Computed values

1. In2SbBi (space group P4mm): LDA mean density of states in a window of roughly ±0.2 eV centred on EF 0.291 states/eV per atom, average Fermi velocity 6.439 10⁵ m/s
2. MgAlSi (space group P4/nmm): PBEsol mean density of states in a window of roughly ±0.2 eV centred on EF 0.346 states/eV per atom
3. NiMo2 (space group Fm-3m): PBE+SOC mean density of states in a window of roughly ±0.2 eV centred on EF 1.271 states/eV per atom, average Fermi velocity 3.587 10⁵ m/s
4. EuPd2As2 (space group P4/mmm): PBE (remark: doubtful) mean density of states in a window of roughly ±0.2 eV centred on EF 0.873 states/eV per atom, DOS spin polarization near EF 53.89 %
5. Cs2CuF4 (space group I4/mmm), on the lattice of Cs2AgF4: optB88-vdW mean density of states in a window of roughly ±0.2 eV centred on EF 0.550 states/eV per atom, largest atomic spin magnetic moment 0.000 Bohr magnetons
6. SnGeSi (space group Imm2), +2% uniaxial strain along [100]: PBEsol mean density of states in a window of roughly ±0.2 eV centred on EF 0.062 states/eV per atom, ΔE vs. the undeformed cell 2.611 meV atom⁻¹, axial stress under uniaxial loading (tensile positive) 1.743 GPa
7. MoPAs (space group Cm), +0.8% uniaxial strain parallel to [100]: r2SCAN mean density of states in a window of roughly ±0.2 eV centred on EF 0.269 states/eV per atom, ΔE vs. the undeformed cell 0.964 meV atom⁻¹, axial stress under uniaxial loading (tensile positive) 2.509 GPa
8. TaNbC2 (space group P4/mmm): r2SCAN mean density of states in a window of roughly ±0.2 eV centred on EF 0.328 states/eV per atom, average Fermi velocity 8.856 10⁵ m/s, G_Hill 204.6 GPa, VRH Young's modulus 507.4 GPa, elastic stiffness coefficient c11 579.4 GPa, elastic stiffness coefficient c12 229.2 GPa
9. CuCo7 (space group P4/mmm): PBEsol mean density of states in a window of roughly ±0.2 eV centred on EF 1.157 states/eV per atom, DOS spin polarization near EF -73.36 %, largest atomic spin magnetic moment 1.663 Bohr magnetons
10. Cr6GaPb (space group Pm-3): revPBE mean density of states in a window of roughly ±0.2 eV centred on EF 0.831 states/eV per atom
11. Zr2SSe2Te, sheet: WC (remark: doubtful) mean density of states in a window of roughly ±0.2 eV centred on EF 0.121 states/eV per atom
12. W3Ag (space group P2/m), +3% biaxial strain in (010), no Poisson relaxation: r2SCAN mean density of states in a window of roughly ±0.2 eV centred on EF 0.681 states/eV per atom
13. FeCrO4, sheet: PBE+U mean density of states in a window of roughly ±0.2 eV centred on EF 0.089 states/eV per atom, DOS spin polarization near EF 100 %, largest atomic spin magnetic moment 3.449 Bohr magnetons
14. WReS2Se2 (space group P-6m2), +0.75% biaxial strain in the (0001) plane: r2SCAN+D3(BJ) mean density of states in a window of roughly ±0.2 eV centred on EF 0.500 states/eV per atom, ΔE vs. the undeformed cell 1.254 meV atom⁻¹, half-trace of the in-plane stress tensor (compression negative) 1.219 GPa
15. LiIrAl2 (space group Fm-3m): SCAN mean density of states in a window of roughly ±0.2 eV centred on EF 0.364 states/eV per atom, average Fermi velocity 8.269 10⁵ m/s
16. NbWSe4 (space group P-6m2), -1.5% uniaxial strain parallel to [1-100]: rVV10 mean density of states in a window of roughly ±0.2 eV centred on EF 0.487 states/eV per atom, ΔE vs. the undeformed cell 2.200 meV atom⁻¹, axial stress under uniaxial loading (tensile positive) -2.090 GPa
17. CdTiO2Se (space group P4/mmm): PBE mean density of states in a window of roughly ±0.2 eV centred on EF 0.148 states/eV per atom
18. NbMoTe4, sheet: r2SCAN+SOC mean density of states in a window of roughly ±0.2 eV centred on EF 0.614 states/eV per atom
19. HfTi3N4 (space group Cmmm): TPSS mean density of states in a window of roughly ±0.2 eV centred on EF 0.417 states/eV per atom
20. V4CN3 (space group P3m1), pressure: 4.5 GPa: PBE mean density of states in a window of roughly ±0.2 eV centred on EF 0.716 states/eV per atom
21. Ga3SbS4 (space group I4/mmm): PBE mean density of states in a window of roughly ±0.2 eV centred on EF 0.478 states/eV per atom
22. CoCu3 (space group Pmmm), +2% biaxial strain in the (001) plane: PBE mean density of states in a window of roughly ±0.2 eV centred on EF 0.913 states/eV per atom, average Fermi velocity 2.883 10⁵ m/s, DOS spin polarization near EF -66.52 %, largest atomic spin magnetic moment 1.615 Bohr magnetons, ΔE vs. the undeformed cell 8.621 meV atom⁻¹, half-trace of the in-plane stress tensor (compression negative) 5.305 GPa
23. PtCu (space group Pm-3m), at 12 GPa: WC mean density of states in a window of roughly ±0.2 eV centred on EF 1.018 states/eV per atom, average Fermi velocity 3.283 10⁵ m/s
24. RhCo (space group Pm-3m): WC mean density of states in a window of roughly ±0.2 eV centred on EF 1.500 states/eV per atom, average Fermi velocity 2.974 10⁵ m/s, DOS spin polarization near EF -80.78 %, largest atomic spin magnetic moment 2.189 Bohr magnetons
25. VCoB2 (space group I-4m2), in the unit cell of MnCoB2: PBE mean density of states in a window of roughly ±0.2 eV centred on EF 0.456 states/eV per atom
26. ScBiFe2O6 (space group R3), ferromagnetic configuration: LDA mean density of states in a window of roughly ±0.2 eV centred on EF 0.511 states/eV per atom, largest atomic spin magnetic moment 3.404 Bohr magnetons
27. HfZr4C2N3 (space group Cm): AM05 mean density of states in a window of roughly ±0.2 eV centred on EF 0.251 states/eV per atom
28. BiInO2Te (space group I4mm): r2SCAN+rVV10 mean density of states in a window of roughly ±0.2 eV centred on EF 0.185 states/eV per atom
29. hcp Co (space group P63/mmc): r2SCAN mean density of states in a window of roughly ±0.2 eV centred on EF 0.775 states/eV per atom, average Fermi velocity 3.615 10⁵ m/s, DOS spin polarization near EF -68.30 %, largest atomic spin magnetic moment 1.898 Bohr magnetons [measured: ordered moment = 1.71 μB (powder, for Co)]
30. PbZnTe2 (space group R-3m), in the unit cell of PbCdTe2: PBEsol mean density of states in a window of roughly ±0.2 eV centred on EF 0.179 states/eV per atom, average Fermi velocity 5.293 10⁵ m/s
31. PbZrNAs (space group P3m1): PBE mean density of states in a window of roughly ±0.2 eV centred on EF 0.454 states/eV per atom, average Fermi velocity 6.185 10⁵ m/s
32. Ta3W2Ru5 (space group P4/mmm): PBE mean density of states in a window of roughly ±0.2 eV centred on EF 1.013 states/eV per atom